DFT results

## AlBP2 (P-4m2), under 8 GPa
r2SCAN results
atomic volume: 14.9 Å3/atom

## Cd4HgS3Se2 (Imm2)
LDA results
atomic volume: 25.7 Å3/atom

## SrAlZn2Ga (Imm2)
WC results
atomic volume: 19.9 Å3/atom

## Ta3W5 (Pmm2)
PBEsol results
atomic volume: 16.6 Å3/atom

## TiWN2 (I4_1/amd)
MS1 results
atomic volume: 9.8 Å3/atom

## InAuI2 (C2/m), +0.5% [100] uniaxial strain
r2SCAN results
atomic volume: 40.3 Å3/atom

## L12 AgCu3
HSEsol results
atomic volume: 12.9 Å3/atom

## ScZnAg2 (P4mm)
r2SCAN results
atomic volume: 17.7 Å3/atom

## ordered Ba0.5Sr0.5Si2 (Immm)
r2SCAN results
atomic volume: 24.3 Å3/atom

## ZrCoNi4 (F-43m), under 2.5 GPa
HSE06 results
atomic volume: 12.4 Å3/atom

## BaMg2As2O8 (R-3), at 1.5 GPa
SevenNet-l3i5 (machine-learned potential) results
atomic volume: 13.3 Å3/atom

## Ti3MoSi2 (P4/mmm)
PBEsol results
atomic volume: 14.7 Å3/atom

## LuPtP (Amm2)
HSE12s results
atomic volume: 18.2 Å3/atom

## 1T-tin diselenide
rVV10 results
remark: doubtful: it relaxed to a cell whose proportions differ from the given one's by over 8%
atomic volume: 27.0 Å3/atom
expt.: volume 25.73 Å³/atom (diffraction)

## MgZn3S2Se2 (R3m)
r²SCAN+rVV10 results
atomic volume: 21.6 Å3/atom

## CaMg2Bi2 (P-3m1), under biaxial strain of -0.75% in the (0001) plane
vdW-DF3-opt2 results
atomic volume: 29.4 Å3/atom
expt.: unstrained CaMg2Bi2 (P-3m1): volume 29.76 Å³/atom (diffraction)

## Na2PtSe2 (Cmc21)
PET-MAD-S 1.6 (machine-learned potential) results
atomic volume: 22.6 Å3/atom

## FrRb3TeSe (I2_12_12_1)
HSE06 results
atomic volume: 50.5 Å3/atom

## ordered Mg0.5Zn0.5O (P4/mmm), under 15 GPa
LDA results
atomic volume: 8.7 Å3/atom

## Ga5AlSb5As (P3m1)
HSE06 results
atomic volume: 27.9 Å3/atom

## Cu2CdSiS2Se2 (C2)
r2SCAN results
atomic volume: 20.7 Å3/atom

## Ge4SSe3 (R-3m)
PBEsol results
atomic volume: 20.9 Å3/atom

## Ba2TiFeO6 (Fm-3m)
PET-OMat-S (machine-learned potential) results
atomic volume: 13.3 Å3/atom

## SnSi2C (R3m)
HSE03 results
atomic volume: 17.9 Å3/atom

## CaMg2Cu4 (I4/mmm)
PET-OMAD-S (machine-learned potential) results
atomic volume: 16.5 Å3/atom

## DyHBr2 (P6_3/mmc)
rVV10 results
atomic volume: 22.3 Å3/atom

## LaPtAu2 (I4/mmm)
mBEEF results
atomic volume: 20.1 Å3/atom

## NiSi2 (Fm-3m), -1% biaxial strain in the (001) plane
r2SCAN results
atomic volume: 12.9 Å3/atom
expt.: unstrained NiSi2 (Fm-3m): volume 13.17 Å³/atom (diffraction)

## BaCaBiF (P4/nmm)
HSE06 results
atomic volume: 30.8 Å3/atom

## Zn7Se2Te5 (R3m)
r2SCAN results
atomic volume: 26.9 Å3/atom

## Sr2CaPbTe4 (P2/m)
PET-OMat-S (machine-learned potential) results
atomic volume: 36.2 Å3/atom

## Ti2Rh (Fd-3m)
rSCAN results
atomic volume: 15.1 Å3/atom